Ba2TbNbO6 (I4/m): calculated and measured properties

Lattice constant a
- experiment: 5.984 Å (diffraction)
- calculated, r²SCAN+D3: 5.955 Å
- calculated, r²SCANh: 5.963 Å
- calculated, DFT (PBEsol): 5.926 Å
- calculated, DFT (PBE): 6.007 Å
- calculated, HSEsol: 5.909 Å
- calculated, HSE06+D3: 5.904 Å
- calculated, DFT-LDA: 5.871 Å
- calculated, HSE06 hybrid DFT: 5.961 Å
- calculated, r²SCAN+D4: 5.962 Å
- calculated, revPBE+D3: 5.971 Å
- calculated, PBE0: 5.961 Å
- calculated, r2SCAN meta-GGA: 5.975 Å
- calculated, PBE+D3: 5.965 Å
- calculated, r²SCAN0: 5.946 Å

Volume
- experiment: 15.19 Å³/atom (diffraction)
- calculated, PBE0: 15.1 Å³/atom
- calculated, DFT (PBEsol): 14.9 Å³/atom
- calculated, HSE06 hybrid DFT: 15.1 Å³/atom
- calculated, HSE06+D3: 14.7 Å³/atom
- calculated, MACE-MPA-0 (machine-learned potential): 15.69 Å³/atom
- calculated, r2SCAN meta-GGA: 15.21 Å³/atom
- calculated, BLYP: 15.99 Å³/atom
- calculated, RPBE: 15.9 Å³/atom
- calculated, r²SCAN0: 14.98 Å³/atom
- calculated, DFT (PBE): 15.47 Å³/atom
- calculated, PBE+D3: 15.18 Å³/atom
- calculated, r²SCAN+rVV10: 15.05 Å³/atom
- calculated, revPBE+D3: 15.23 Å³/atom
- calculated, DFT-LDA: 14.52 Å³/atom

Lattice constant c
- experiment: 8.482 Å (diffraction)
- calculated, r2SCAN meta-GGA: 8.518 Å
- calculated, PBE0: 8.497 Å
- calculated, HSEsol: 8.435 Å
- calculated, HSE06 hybrid DFT: 8.497 Å
- calculated, DFT-LDA: 8.423 Å
- calculated, revPBE: 8.623 Å
- calculated, DFT (PBEsol): 8.484 Å
- calculated, revPBE+D3: 8.545 Å
- calculated, DFT (PBE): 8.576 Å
- calculated, r²SCAN+D4: 8.505 Å
- calculated, HSE06+D3: 8.436 Å
- calculated, PBE+D3: 8.534 Å
- calculated, RPBE: 8.641 Å
- calculated, r²SCAN+rVV10: 8.497 Å